Computed values

Compound; Space group; Case; experiment; Functional; Average volume per atom [Å³/atom]
Be2Cd3O6Zn; #1; -; -; DFT (PBEsol); 11.6
ZrO2; Pca21; -; volume = 11.28 Å³/atom (diffraction); SevenNet-l3i5 (machine-learned potential); 11.8
B2TaTi; #166; -; -; DFT (PBEsol); 11.6
AlGaMg3O6; #160; -; -; DFT (PBE); 11.4
AgRu2Ta; #225; -; -; PET-OMat-S (machine-learned potential); 15.7
TiSi2O6; C222; -1.5% biaxial strain in the (100) plane; -; DFT (PBEsol); 15.6
SiSn; I-4m2; at 1.5 GPa; -; DFT (PBE); 21.5
LiNiO2; #12; under biaxial strain of +1.5% in the (100) plane; -; DFT (PBEsol); 8.4
MnP-type GePt; #62; under biaxial strain of -0.8% in the (001) plane; unstrained GePt (Pnma): volume = 16.08 Å³/atom (diffraction); DFT (PBEsol); 16.1
Li2NbO6Ta; #148; -; -; DFT (PBEsol); 10.5
Al6C5; #12; -; -; SevenNet-0 (machine-learned potential); 11.1
MnNi; #166; -; MnNi (P4/mmm): volume = 11.89 Å³/atom (diffraction); MEAM (force field); 11.7
I6KPtRb; #216; -; -; DFT (PBEsol); 38.0
BaFe2GeO6; #9; -; -; PBE+U; 13.6
In3AlB2N6; Cm; at 2.5 GPa; -; r2SCAN meta-GGA; 11.0
HfO8TiZr2; #6; -; -; DFT (PBE); 10.1
BiNaO2; #166; -; BiNaO2 (C2/c): volume = 15.60 Å³/atom (diffraction); MACE-MPA-0 (machine-learned potential); 19.4
HfO8Ti2Zr; #82; -; -; SevenNet-0 (machine-learned potential); 10.9
TaWTe4; P-6m2; -; -; rev-vdW-DF2; 26.5
BaSrTi2O6; P4/mmm; -1% biaxial strain in the (110) plane; -; DFT (PBEsol); 12.1
BGaTi2; #194; -; -; DFT (PBE); 14.9
AlCdInO4; R3m; at 7.5 GPa; -; PET-OMAD-S (machine-learned potential); 11.7
Al4AsP2Sb; #8; ε_[010] = -3%, uniaxial; -; DFT (PBE); 23.3
cubic SiV3; -; -; volume = 13.03 Å³/atom (diffraction); MACE-MPA-0 (machine-learned potential); 12.7